When Ti<sub>2</sub>Ni<sub>2</sub>GaBi [No. 122] is calculated with GGA-PBEsol, the formation energy is -0.4 eV per atom. We ran r²SCAN on a Bi dopant on a Pb site (site 2 of 7) in Pb<sub>7</sub>S<sub>3</sub>Se<sub>3</sub>Te [No. 1] (1 in every 14 substituted) and found that its lattice constant a is 4.370 Å, its lattice constant b is 9.700 Å, its lattice constant c is 10.65 Å, its mean distance from the doped site to its 6 nearest neighbours is 2.965 Å and its change in volume per atom is -0.065 %. When MgLaYAl(1 1 0) [No. 216] (7.9 Å thin film) is calculated with MACE-MPA-0 (machine-learned potential), the surface energy is 0.8 J/m². We ran GGA-PBEsol on MgNbRuAl [F-43m] and found that its bulk modulus is 164 GPa. When a neutral Ni vacancy defect (site 2 of 2) in Ni<sub>6</sub>CuGe [No. 187] (24-atom supercell, referenced to the pure elements) is calculated with LDA (remark: doubtful: it includes the strain energy of another functional's geometry), the formation energy is 1.6 eV. We ran r²SCAN on beta-silver aluminate and found that its lattice constant a is 5.393 Å, its lattice constant b is 6.970 Å and its lattice constant c is 5.418 Å. In the lab, it shows a = 5.431, b = 6.98, c = 5.375 Å (diffraction, on the paper's own axes). When Cd2Zn5S6Te [R3m] is calculated with B3LYP+SOC, the calculated widest gap near the Fermi level is 1.014 eV and the calculated gap between filled and empty levels is 1.014 eV. When a Mn dopant on a Ni site in Mg<sub>2</sub>Sc<sub>3</sub>Ni<sub>3</sub> [No. 193] (1 in every 12 substituted) is calculated with HSE, the density of states within about 0.4 eV of the Fermi level is 0.622 states/eV per atom, the spin polarisation near the Fermi level is -1.99 %, the net spin moment of the cell is 3.011 μB and the largest spin moment on one atom is 4.308 μB. When a neutral Pt vacancy defect (site 1 of 4) in WMn<sub>2</sub>Pt<sub>9</sub> [No. 123] (supercell size: 24 atoms) is calculated with GGA-PBEsol, the density of states within about 0.4 eV of the Fermi level is 0.741 states/eV per atom, the spin polarisation near the Fermi level is 29.42 %, the net spin moment of the cell is 18.7 μB and the largest spin moment on one atom is 3.867 μB. When A-site-ordered spinel CuInCr<sub>4</sub>S<sub>8</sub> is calculated with HSE, the density of states within about 0.4 eV of the Fermi level is 0.003 states/eV per atom and the largest spin moment on one atom is 2.979 μB. Measurements on it find an ordered moment of 2.54 μB (A-site ordered spinel (breathing pyrochlore), for Cr, 2 K, powder neutron diffraction). When an In dopant on an Ag site in MoPd<sub>9</sub>Ag<sub>2</sub> [No. 123] (1 in every 4 substituted) is calculated with r²SCAN, the lattice constant a is 3.929 Å, the lattice constant c is 11.94 Å, the mean distance from the doped site to its 12 nearest neighbours is 2.824 Å and the change in volume per atom is 0.604 %. When a neutral Zn vacancy (site 1 of 3) in Sr2CaZn9 [C2/m] (36-atom cell, from the pure elements) is calculated with r²SCAN, the formation energy is 1.1 eV.